DFT results

Compound & Symmetry & System & Functional & Remark & Result & measured \\
\hline
CuPt-ordered As2GaIn (11-20) surface & - & 6.3 Å film & PBE & - & theoretical energy gap 0.45 eV & bulk Ga0.5In0.5As (alloy, F-43m): band gap 0.81 eV \\
AuCuSn & - & (001) film, about 13 Å thick, with Sb for the outermost Sn & PBE & doubtful & near-Fermi-level density of states (DOS, window half-width ≈ 0.2 eV) 0.494 states/eV per atom & - \\
PdTe2 & Pa-3 & V_Pd^0 defect, 24-atom cell, Te-rich & PET-OMat-S (machine-learned potential) & doubtful: it includes the strain energy of another functional's geometry & formation energy E_f 0.06 eV & - \\
NiAs-type SnCu & P63/mmc & (10-10) surface, 3.6 Å film & r2SCAN & doubtful & E_vac − EF 4.44 eV & - \\
AsGa2P (010) surface & Cm & 5.9 Å film & PBE & - & theoretical Eg^dir 1.355 eV & GaP0.5As0.5 (alloy, F-43m): smallest direct gap 2.04 eV (polycrystal, 1e+17 carriers per cm³, 300 K, electroreflectance) \\
CuSe2 & Pnnm & (010) surface, 15.3 Å film & PBEsol & - & near-Fermi-level density of states (DOS, window half-width ≈ 0.2 eV) 0.525 states/eV per atom & - \\
Al10NbW & P312 & Cd_Al defect (site 1 of 5), 10% Cd & PBEsol & - & near-Fermi-level density of states (DOS, window half-width ≈ 0.4 eV) 0.462 states/eV per atom & - \\
Mo2TaW (110) surface & Fm-3m & 4.5 Å film & optB88-vdW & doubtful & near-Fermi-level density of states (DOS, window half-width ≈ 0.2 eV) 0.924 states/eV per atom & - \\
3R-NbSe2 & - & sheet, 3 layers & rev-vdW-DF2 & - & near-Fermi-level density of states (DOS, window half-width ≈ 0.2 eV) 0.880 states/eV per atom & - \\
CGe2Si8Sn & C2 & - & PET-OMAD-S (machine-learned potential) & - & V/N 19.4 Å3/atom & - \\
alpha-NaO3V (001) surface & C2/c & 5.5 Å film & PBEsol & - & valence band maximum below the vacuum level 7.37 eV & - \\
1T-Se2Sn & P-3m1 & sheet, 3 layers & HSEsol & - & theoretical energy gap 1.24 eV & bulk Se2Sn (P-3m1): optical gap 1.21 eV (300 K, piezoreflectance) \\